DFT results

formula, space group, system, functional, remark, atomic volume [A^3/atom], observed
Ti3Al, P63/mmc, -, PBEsol, -, 16.1, "volume = 16.72 Å³/atom (300 K, diffraction)"
InAl2P3, P3m1, -, GFN1-xTB (tight binding), -, 23.1, -
CoCuAl, P3m1, -, EAM (force field), doubtful: it relaxed to a cell whose proportions differ from the given one's by over 8%, 13.1, -
Sn, P43212, -, PBE, -, 31.7, Sn (I41/amd): volume = 27.05 Å³/atom (diffraction)
ThCo2H2, P6/mmm, -, SevenNet-0 (machine-learned potential), -, 11.7, -
Pb5ZnS4Se2, C2/m, -, SevenNet-l3i5 (machine-learned potential), -, 27.1, -
Pt4SiGe3, Pm, -3.6% biaxial strain in the (001) plane, PBE, -, 18.1, -
InBAl2P4, Pmm2, -, PET-OMAD-S (machine-learned potential), -, 18.9, -
SnSiGe2, P3m1, P3m1 order with 17% unlike pairs, PET-OMAD-S (machine-learned potential), -, 24.7, -
cubic perovskite PbHfO3, -, -, TPSS, -, 14.1, "PbHfO3 (Pbam): volume = 14.10 Å³/atom (100 K, diffraction)"
Hf2PbC, P63/mmc, -, PBE, -, 18.2, -
Na2W3O9, P-3m1, -, PET-OMAD-S (machine-learned potential), -, 12.3, -
ZnSiN2, R3m, -, PBE+D2, -, 10.6, -
Al2B3N4P, Cm, at 6 GPa, LDA, -, 9.9, -
LiMg2Mn3O8, R3m, -, PBE+U, -, 10.6, -
wurtzite InP, P63mc, -, PBE, -, 26.7, InP (F-43m): volume = 25.27 Å³/atom (diffraction)
MnFeSe2, P-3m1, -, PET-OMat-S (machine-learned potential), -, 16.2, -
Sc2InGaO6, P-3m1, -, LDA, -, 11.7, -
AgBiCr2O8, I-4, -, PBEsol, -, 12.2, volume = 12.94 Å³/atom (diffraction)
Ru11Rh, Pmm2, -, SevenNet-0 (machine-learned potential), -, 14.1, -
NbSiC2, P3m1, -, r2SCAN, -, 12.3, -
PbSnSbBi, R3m, -, PBE, -, 34.7, -
CuZnH3, Pm-3m, -, PBEsol, -, 8.2, -
HfTi5C2N2, C2, -, r2SCAN, -, 12.0, -